CuGe3P4 [Pmn21]
functional: DFT-r2SCAN
cell volume per atom: 20 Å³/atom

Ni3CuGe2 (nickel copper germanide) [Imma]
functional: DFT-r2SCAN
cell volume per atom: 12 Å³/atom

Ca2MgRh4Ge3 (calcium magnesium rhodium germanide) [P-4m2]
functional: DFT-r2SCAN
cell volume per atom: 18 Å³/atom

CaMg5(CO3)(PO4)3(OH) [P-1]
functional: r²SCAN+rVV10
cell volume per atom: 11 Å³/atom
experiment: volume = 10.72 Å³/atom (diffraction)

CuF2 (copper fluoride) [Pnma]
functional: r²SCAN+U
cell volume per atom: 12 Å³/atom
experiment: CuF2 (P21/c): volume = 11.45 Å³/atom (diffraction)

Sr2BiSbSe5 [Cmc21]
functional: r²SCAN+rVV10
cell volume per atom: 29 Å³/atom

La2Rh3Si5 [Ibam]
functional: DFT-r2SCAN
cell volume per atom: 18 Å³/atom

KCuTiSe2S [P21/m]
functional: DFT-r2SCAN
cell volume per atom: 22 Å³/atom

Cs2CuBrCl3 [I4mm]
functional: r²SCAN+rVV10
cell volume per atom: 30 Å³/atom

Mg3In2Cl8 (magnesium indium chloride) [C2/m]
functional: r²SCAN+rVV10
cell volume per atom: 27 Å³/atom

C14H10Br2HgN4S2 [C2/c]
functional: r²SCAN+rVV10
cell volume per atom: 13 Å³/atom

intermetallic Cr3Ni12Cu [P4/mmm]
functional: DFT-r2SCAN
cell volume per atom: 11 Å³/atom